Task: estimate the DFT-PBEsol result for AgH8Li3N4 (No. 82).
Answer: calculated density 2.427 g/cm^3, average nearest-neighbor distance ⟨dNN⟩ 1.309 Å, unit-cell parameter a 4.875 Å, c-axis lattice parameter 11.10 Å and average of the 14 shortest interatomic distances from the Ag site 2.568 Å

Task: estimate the MACE-MPA-0 (machine-learned potential) result for BaO3Sn (No. 74).
Answer: E_form -2.3 eV per atom

Q: What does DFT-PBEsol give for layered perovskite MoO4Sr2?
A: The calculated density is 5.756 g/cm^3, the average nearest-neighbor distance ⟨dNN⟩ is 2.120 Å, the unit-cell parameter a is 3.880 Å, the c-axis lattice parameter is 12.85 Å and the average of the 6 shortest interatomic distances from the Mo site is 1.993 Å.
In the lab, MoO4Sr2 (I4/mmm) shows a = 3.918, c = 12.854 Å (powder X-ray diffraction).

Q: What does DFT (LDA) give for a two-dimensional crystal of CdO?
A: The E_form is -0.8 eV per atom.

Q: What does DFT-r2SCAN give for VBGe2 (R3m)?
A: The density of states within about 0.2 eV of the Fermi energy is 0.386 states/eV per atom and the mean Fermi speed is 5.602 10⁵ m/s.

Task: estimate the PBE+D3(BJ) result for Mo3S8W (No. 8) (uniaxial strain ∥ [010]: -1%).
Answer: maximum first-shell bond length around tungsten 2.403 Å and average strain perpendicular to the loading direction 0.214 %

Q: What does DFT (LDA) give for NiSi4Ti (No. 166)?
A: The V/N is 14 A^3/atom.

Q: What does HSE06@PBE give for a two-dimensional crystal of PbS2Sn (-0.75% in-plane biaxial strain)?
A: The calculated minimum direct band gap is 1.964 eV.

Q: What does PBE+D3(BJ) give for demicheleite-(I) (BiSI) (Pnma) (+1.5% uniaxial strain along [010])?
A: The maximum first-shell bond length around iodine is 3.221 Å and the average strain perpendicular to the loading direction is -0.636 %.

Task: estimate the PET-OMat-S (machine-learned potential) result for GeSi (No. 6).
Answer: bulk elastic modulus 72 GPa

Task: estimate the DFT-r2SCAN result for In2ScAlN4 (Cm) (-2% uniaxial strain along [100]).
Answer: maximum first-shell bond length around scandium 2.151 Å and average strain perpendicular to the loading direction 0.611 %

Q: What does DFT-PBE give for CoMo2Ni (No. 47)?
A: The unit-cell parameter a is 2.641 Å, the unit cell dimension b is 3.744 Å, the c-axis lattice parameter is 5.283 Å, the calculated density is 9.837 g/cm^3 and the average nearest-neighbor distance ⟨dNN⟩ is 2.620 Å.

Task: estimate the WC result for rock salt ClK (No. 225) (pressurized to 2 GPa).
Answer: calculated band-gap energy 5.4 eV
In experiments on ClK (Fm-3m) at ambient pressure, the optical gap is 7.8 eV (lowest absorption peak).

Task: estimate the HSE06@PBE result for Ge2HfO8Zr (No. 82) (+1.5% biaxial strain parallel to (001)).
Answer: calculated minimum direct band gap 5.944 eV

Q: What does PBE+D3(BJ) give for Zn2SSe (P3m1)?
A: The V/N is 21 A^3/atom.

Q: What does GFN1-xTB (tight binding) give for Si3Sn5 (No. 215)?
A: The minimum optical phonon frequency ω_min at the Γ point (imaginary modes negative) is -25.32 cm⁻¹.